First-principles data

r²SCAN+rVV10 gives HfLiNi (No. 107) a density of states within about 0.2 eV of the Fermi level of 0.386 states/eV per atom, a mean Fermi velocity of 4.437 10⁵ m/s, a Drude plasma energy (mean over directions) of 3.870 eV, a Drude plasma energy (in the basal plane) of 4.060 eV, a Drude plasma energy (along c) of 3.459 eV and a resistivity times mean free path, ρλ (mean over directions) of 15.99 10⁻¹⁶ Ω m².
DFT-HSE06 gives aluminum vanadate (AlVO₄) (No. 13) a theoretical smallest direct gap of 2.937 eV.
DFT-r2SCAN predicts that ordered Mg₃Ga₀.₅Al₀.₅ (No. 123) has a phonon-limited resistivity at 300 K of 7 μΩ cm.
AM05 predicts that Pt₃Rh (No. 194) (remark: doubtful: it includes the strain energy of another functional's geometry) has a formation energy of 0.1 eV per atom.
DFT-HSE06 gives In2Ga5N6Sb (R3m) a volume of 15 Å³ per atom.
DFT-PBEsol predicts that CuAlSiO₄ (No. 74) has a formation energy of -2.1 eV per atom.
DFT-PBEsol gives TiTaWRu₃ (No. 156) a formation energy of -0.2 eV per atom.
DFT-r2SCAN gives Sr3LaFe4C4 (I4mm) (on the lattice of Ca3LaFe4C4) a density of states within about 0.4 eV of the Fermi level of 0.753 states/eV per atom.
GLLB-SC predicts that SrSiN₂ (No. 122) (using the SrGeN₂ cell parameters) has a theoretical smallest direct gap of 5.361 eV. In experiments on unstrained SrSiN2 (P21/c), the band gap is 4.2 eV (powder, diffuse reflectance).
DFT-r2SCAN predicts that Ag₃C₃N₃Te₂S (No. 8) has a volume of 27 Å³ per atom.
M08-HX predicts that ordered Sn₀.₂₅Si₀.₇₅ (No. 44) (ε = +1.6% along [001], all other strain components zero) has a theoretical band gap of 2.5 eV.
DFT-PBEsol predicts that Y2TeSe (R3m) (+1.5% uniaxial strain along [11-20]) has a theoretical band gap of 0.0 eV.
DFT-r2SCAN gives Ge₂BiSbTe₅ (No. 8) a density of 6.285 g/cm³, a mean distance to the nearest neighbour of 2.815 Å, a lattice constant a of 13.71 Å, a lattice constant b of 6.132 Å, a lattice constant c of 9.690 Å and a β of the conventional cell of 133.8 °.
DFT-r2SCAN gives ScAlIn (No. 216) a volume of 23 Å³ per atom.
DFT-r2SCAN gives La₃SbBiAs (No. 15) (at 1 GPa) a lattice constant a of 7.911 Å, a lattice constant b of 13.66 Å, a lattice constant c of 7.860 Å, a density of 6.815 g/cm³, a mean distance to the nearest neighbour of 3.162 Å and a shortest distance from Bi to its first shell of neighbours of 3.235 Å.
DFT-r2SCAN gives Ti₂MoPd (No. 225) a density of 8.051 g/cm³, a mean distance to the nearest neighbour of 2.713 Å, a lattice constant a of 6.265 Å and a mean distance from the Ti site to its 8 nearest neighbours of 2.713 Å.
DFT-PBEsol gives Mo₄Cu (No. 87) a formation energy of 0.2 eV per atom.
DFT-PBEsol gives Ti₃AuN (No. 221) (remark: without LO-TO splitting) a highest zone-center phonon of 662 cm⁻¹.
DFT-PBEsol predicts that MoPd3 (P63/mmc) (remark: without LO-TO splitting) has a highest zone-center phonon of 236 cm⁻¹.
DFT-r2SCAN predicts that ordered Sr₀.₅Ca₀.₅RuSi₀.₂₅Ge₀.₇₅ (No. 107) (under biaxial strain of +2.4% in the (001) plane) has a density of states within about 0.4 eV of the Fermi level of 0.358 states/eV per atom, an energy relative to the unstrained cell of 13.26 meV/atom and a mean in-plane stress, positive in tension of 4.073 GPa.
DFT-HSE06 gives molybdenum disulfide (MoS₂) (No. 166) a density of states within about 0.4 eV of the Fermi level of 0.342 states/eV per atom.
MACE-MPA-0 (machine-learned potential) predicts that Hf₂InN (No. 160) has an elastic constant C44 of 80.04 GPa, a Poisson's ratio (Hill average) of 0.287, a longitudinal speed of sound in a polycrystal of 4.637 km/s, a transverse speed of sound in a polycrystal of 2.533 km/s and an elastic Debye temperature of 328.2 K.
DFT-HSE06 predicts that NiCuGa (Amm2) has a theoretical band gap of 0.0 eV.
DFT-PBEsol gives WTaGe₂Si₂ (No. 8) (remark: without LO-TO splitting) a highest zone-center phonon of 370 cm⁻¹.
MS-PBEl gives Li₇AgO₄ (No. 215) a formation energy of -1.5 eV per atom.
EAM (force field) gives Mo₄Ag (No. 87) (remark: without LO-TO splitting) a highest zone-center phonon of 251 cm⁻¹.
DFT-HSE06 gives K3Pr2YS6 (C2/m) (remark: doubtful: it includes the strain energy of another functional's geometry) an energy of mixing from KPrS2 and KYS2 in the R-3m structure of 3.021 meV/atom.
optB86b-vdW gives In5NAs4 (Imm2) a density of states within about 0.2 eV of the Fermi level of 0.036 states/eV per atom.
DFT-r2SCAN predicts that SrPb₅Te₆ (No. 12) has a hole mass (harmonic mean over directions) of 0.224 m_e.
PET-OMAD-S (machine-learned potential) gives LaNiGe3 (I4mm) a lowest optical phonon at the zone centre (negative if imaginary) of 93.11 cm⁻¹.
DFT-PBEsol gives LaY2C3O9F3 (Amm2) a formation energy of -2.7 eV per atom.
DFT (LDA) gives HfZrTiTe₆ (No. 156) a density of states within about 0.2 eV of the Fermi level of 0.397 states/eV per atom.